At the SevenNet-0 (machine-learned potential) level, Ag2HgSiTe4 (I-42m) shows a Voigt–Reuss–Hill shear modulus of 8.26 GPa, a Young's modulus E in the Hill approximation of 23.11 GPa, an elastic tensor component C11 of 44.34 GPa, an elastic tensor component C12 of 32.64 GPa, an elastic tensor component C13 of 35.43 GPa and an elastic tensor component C33 of 47.09 GPa.

According to PBE0, MgPb2S2Se (P-3m1, No. 164) (+2% equibiaxial strain in (0001)) has a computed direct gap Eg,dir of 1.819 eV.

At the DFT (r2SCAN) level, Ca5ZnO6 (P-6m2) (+3% biaxial strain in the (0001) plane, other dimensions held) shows a conduction-band effective mass of 0.47 m0.

At the DFT (PBE) level, Al5GaAs6 (Pmm2, No. 25) (+1.5% equibiaxial strain in (001)) shows a maximum first-shell bond length around arsenic of 2.506 Å and an ε⊥ (normal to the (001) plane) of -1.418 %.

At the DFT (PBEsol) level, VCrO4-III (+2.4% equibiaxial strain in (010)) (remark: not the ground state) shows a hole effective mass (harmonic mean over directions) of 1.823 m0, a highest spin moment of any atom of 2.687 Bohr magnetons, a strain energy per atom of 8.169 meV per atom and a ⟨σ∥⟩ (tension positive) of 4.949 GPa. Measurements on unstrained VCrO4 (Cmcm) find an ordered moment of 2.1 μB (powder, for Cr, 4.2 K, low-resolution neutron diffraction).

At the DFT (PBE) level, W2CO (Cc, No. 9) (P = 2 GPa) shows a maximum first-shell bond length around oxygen of 2.407 Å and a volume change of -0.763 %.

According to PBE+U, Sr3MnAlO6 (C2/c) has a V/N of 13.9 Å^3/atom.

According to DFT (PBEsol), AlBiO3 (R3m, No. 160) (+3% equibiaxial strain in (0001)) has a hole effective mass (harmonic mean over directions) of 1.398 m0, a strain energy per atom of 21.35 meV per atom and a ⟨σ∥⟩ (tension positive) of 9.820 GPa.

At the Stillinger-Weber (force field) level, ZnHgSe2 (P3m1, No. 156) (+1.5% [11-20]/[1-100] shear strain) (remark: without LO-TO splitting) shows an ω_max(Γ) of 317 cm^-1.

At the PET-OMat-S (machine-learned potential) level, TaP (I4_1md, No. 109) shows a Debye temperature derived from elastic moduli of 427.4 K.

At the HSE06@PBE level, Hf2SrCaO6 (P4/mmm, No. 123) shows a computed direct gap Eg,dir of 5.911 eV.

At the DFT (PBE) level, cubic perovskite ZrBaO3 (under biaxial strain of +3% in the (001) plane, other dimensions fixed) (remark: doubtful) shows a hole effective mass (harmonic mean over directions) of 1.293 m0.

At the PET-OMAD-S (machine-learned potential) level, Mg10CdCa (P6/mmm, No. 191) shows a V/N of 25.4 Å^3/atom.

At the DFT (PBEsol) level, Cd2SSe (P3m1, No. 156) shows a computed direct gap Eg,dir of 0.629 eV.

At the DFT (PBEsol) level, Zr2Hf2C3N (R-3m, No. 166) (+2.4% equibiaxial strain in (0001)) shows an a-axis lattice constant of 3.343 Å, a lattice constant c of 31.48 Å, a mass density of 9.639 g/cm^3, a mean NN distance of 2.316 Å, a shortest bond length from C to its first coordination sphere of 2.304 Å and a maximum first-shell bond length around carbon of 2.357 Å.

At the DFT (PBE) level, B1 ZrC shows an a-axis lattice constant of 4.710 Å, a mass density of 6.564 g/cm^3, a mean NN distance of 2.355 Å and a shortest interatomic distance involving Zr of 2.355 Å. When ZrC (Fm-3m) is measured, a = 4.67 Å (face-centred cubic) and the density is 6.5 g/cm³ (rocksalt, 298 K).

At the mBJ level, TiNiSi (F-43m) (-0.8% uniaxial strain along [111]) shows a computed direct gap Eg,dir of 1.217 eV.

At the DFT (r2SCAN) level, MnCaS2 (I4_1/amd, No. 141) shows a computed direct gap Eg,dir of 2.085 eV.

According to WC, PbHfSr2O6 (I4/m, No. 87) has a conduction-band effective mass of 0.40 m0.

At the DFT (PBE) level, InSc4N5 (I4/mmm, No. 139) (+0.75% equibiaxial strain in (001)) (remark: doubtful: the gap is so narrow that the bands may be inverted) shows a conduction-band effective mass of 0.26 m0.

According to BLYP, Al3Cu3Ni2 (P4mm, No. 99) has a DOS near EF (about ±0.2 eV) of 0.391 states/eV per atom.

According to DFT (PBEsol), Hf4NbN5 (I4/mmm) has a DOS near EF (about ±0.2 eV) of 0.286 states/eV per atom.

At the DFT (PBE) level, FePt2Ni (Cmmm) (+2% biaxial strain in the (001) plane, other dimensions held) shows a DOS near EF (about ±0.4 eV) of 1.164 states/eV per atom and a highest spin moment of any atom of 3.129 Bohr magnetons.

According to DFT (r2SCAN), Al2AsN (P4/mmm, No. 123) (uniaxial [100] strain of -1.5%) has a computed band gap Eg of 0.00 eV.